First-principles data

B8CrW (P2/m), 1/1 SL
functional: PBEsol
average volume per atom: 7.9 Å^3/atom

Br2Cl2Li2Mn (Cmmm), 1/1 SL
functional: r2SCAN
formation energy from the elements: -1.75 eV per atom

Hf2Ti2Fe3Ir (P4mm), 2 + 2 superlattice
functional: r2SCAN
remark: doubtful
formation energy from the elements: -0.38 eV per atom

Ga2Se2Te (I41md)
functional: PBEsol
formation energy from the elements: -0.48 eV per atom

MgYCuP2 (P3m1)
functional: MS-B86bl
average volume per atom: 19.2 Å^3/atom

NaLiTiCrSe4 (P2/m), 1 + 1 superlattice
functional: PBEsol
electronic density of states near the Fermi level (within about 0.4 eV): 0.440 states/eV per atom
electron spin polarization in an energy window around EF: 61.13 %
maximum local spin moment: 2.848 Bohr magnetons

ZrVPt4Ga2 (P-6m2), 1 + 1 superlattice
functional: PET-OMat-S (machine-learned potential)
average volume per atom: 16.8 Å^3/atom

ErIrSi3 (I4mm)
functional: r2SCAN
average volume per atom: 17.0 Å^3/atom

Ba2ZrNbO6 (P4/mmm), 1 + 1 superlattice
functional: PBEsol
electronic density of states near the Fermi level (within about 0.4 eV): 0.235 states/eV per atom

CoRh3 (Pm-3m)
functional: PBEsol
formation energy from the elements: 0.06 eV per atom

ordered Ru2Si0.5Ge0.5 (P21/c), 2/2 SL
functional: HSE06
electronic density of states near the Fermi level (within about 0.4 eV): 0.526 states/eV per atom

chalcopyrite copper aluminum sulfide
functional: HSE06
optical transition energy (median): 7.846 eV

SiS2, sheet, two layers, parallel, S over a deeper S
functional: HSE12s
ionization potential: 7.08 eV

CsHoS2 (R-3m)
functional: PBEsol
remark: not the ground state
density: 5.409 g/cm³
average distance from each atom to its closest neighbor: 2.907 Å
unit-cell edge length a: 4.032 Å
lattice parameter c: 23.68 Å
S–neighbour distance averaged over the 3 closest atoms: 2.734 Å
experiment: a = 4.054, c = 24.001 Å

TaV4Zr (F-43m), 1/1 SL
functional: PBEsol
average volume per atom: 15.2 Å^3/atom

InRuSn (P4/mbm), 1/1 SL
functional: v2-sregTM
electronic density of states near the Fermi level (within about 0.4 eV): 0.565 states/eV per atom